DFT results

When intermetallic NiRu in No. 123 (lattice fixed to that of NiFe) is calculated with r2SCAN, the stiffness matrix element C13 is 338.4 GPa, the stiffness matrix element C33 is 505.2 GPa, the stiffness matrix element C44 is 252.8 GPa, the max. atomic spin moment m_s is 0.000 μB, the VRH Poisson's ratio is 0.323 and the polycrystalline P-wave velocity is 7.215 km s⁻¹.

We ran r²SCAN+rVV10 on GeSe2 in No. 180 and found that its calculated energy band gap is 0.47 eV. When GeSe2 (amorphous) is measured, the optical gap is 2.18 eV (298 K, Tauc gap).

When MgZn2O3 (magnesium zinc oxide) in No. 5 (C2 ordering, 50% unlike pairs) is calculated with PBE, the E_rel (reference: C2 ordering, 56% unlike pairs) is 0.809 meV atom⁻¹.

We ran r²SCAN+rVV10 on 3R-MoSSe in No. 160 and found that its calculated energy band gap is 0.94 eV. Experiment gives MoSSe (P3m1) an optical gap of 1.78 eV (film, 1 layer, 0 K, photoluminescence of the neutral exciton).

We ran LDA on NaGe5 (sodium germanide) in No. 113 and found that its volume per atom is 20.1 A^3/atom.

When TaInS2 in P-6m2 (+0.5% uniaxial strain along [1-100]) is calculated with PBE, the near-Fermi-level density of states (DOS, window half-width ≈ 0.2 eV) is 0.314 states/eV per atom, the mean magnitude of the group velocity on the Fermi surface is 5.079 10⁵ m/s, the energy difference ΔE with respect to the unstrained lattice is 0.222 meV atom⁻¹ and the uniaxial stress σ (positive in tension) is 0.634 GPa.

When layered perovskite MnK2F4 (under biaxial strain of +1% in the (001) plane, other dimensions fixed) is calculated with PBEsol, the max. atomic spin moment m_s is 4.070 μB, the energy difference ΔE with respect to the unstrained lattice is 1.001 meV atom⁻¹ and the average of the two in-plane principal stresses (tension taken as positive) is 0.970 GPa. In the lab, unstrained MnK2F4 (K2NiF4 type, I4/mmm) shows an ordered moment of 4.54 μB (single crystal, for Mn, 4.2 K, neutron scattering).

We ran PBEsol on CoCu9Al2 in P-3m1 (at 2.5 GPa) and found that its net spin moment is 0.12 μ_B/atom.

We ran PBE+D3(BJ) on Cu2CdSnO4 in C2/m (+2% biaxial strain in the (001) plane, other dimensions held) and found that its calculated energy band gap is 0.00 eV.

When LuYAl2O6 (lutetium yttrium aluminum oxide) in No. 164 is calculated with PBEsol (remark: without LO-TO splitting), the highest-frequency Γ mode without LO–TO splitting is 842 cm⁻¹.

We ran GW (G₀W₀@LDA) on TiO2 (titanium oxide) in No. 227 and found that its calculated energy band gap is 5.64 eV. Experiment gives TiO2 (anatase, I41/amd) a band gap of 3.2 eV (bulk value).

We ran PW91 on ZnHgSeTe in No. 160 (-3% axial strain in the [0001] direction) and found that its volume per atom is 29.0 A^3/atom.

We ran LDA on Si6C5Ge in No. 156 (remark: doubtful) and found that its near-Fermi-level density of states (DOS, window half-width ≈ 0.4 eV) is 0.155 states/eV per atom.

We ran PBEsol on MgCaSi2O6 diopside and found that its volume per atom is 11.0 A^3/atom. Experiment gives it a volume of 10.98 Å³/atom (diffraction).

When CrF2 (chromium fluoride) in No. 14 is calculated with r²SCAN0, the calculated energy band gap is 5.03 eV.

We ran PW91 on Sr2TiSnO6 (strontium titanium tin oxide) in No. 123 and found that its calculated energy band gap is 1.87 eV.

We ran PBEsol on Pd2Ge (palladium germanide) in No. 62 and found that its crystallographic density D_x is 10.63 g/cc, its avg. NN distance r_NN is 2.452 Å, its a-axis length is 6.390 Å, its length of lattice vector b is 3.719 Å, its c-axis length is 7.505 Å and its Pd-site bond length averaged over the 13 nearest neighbours is 2.864 Å. As measured, Pd2Ge (Fe2P type, P-62m) has a density of 10.69 g/cm³ (X-ray density).

When Mg2CdWTe6 (magnesium cadmium tungsten telluride) in No. 87 is calculated with PBE, the near-Fermi-level density of states (DOS, window half-width ≈ 0.2 eV) is 0.685 states/eV per atom.

When cubic AlLaO3 is calculated with PBE, the bulk elastic modulus is 193 GPa. When AlLaO3 (rhombohedral perovskite, R-3c) is measured, the bulk modulus is 177 GPa (XRD).

We ran r²SCAN+rVV10 on NbMoS4 (niobium molybdenum sulfide) in No. 187 and found that its volume per atom is 18.8 A^3/atom.

When CrLiAsI in No. 156 is calculated with HSEsol, the max. atomic spin moment m_s is 3.401 μB.

We ran PBEsol on Zn3Be2S3Se2 in No. 160 and found that its volume per atom is 18.4 A^3/atom.

We ran PBEsol on La2TiVO6 (lanthanum titanium vanadium oxide) in No. 225 (remark: doubtful: it includes the strain energy of another functional's geometry) and found that its enthalpy of formation is -3.16 eV per atom.

We ran PBE on InAl2PAs2 in Imm2 (-2.4% biaxial strain in the (010) plane) and found that its calculated energy band gap is 1.21 eV.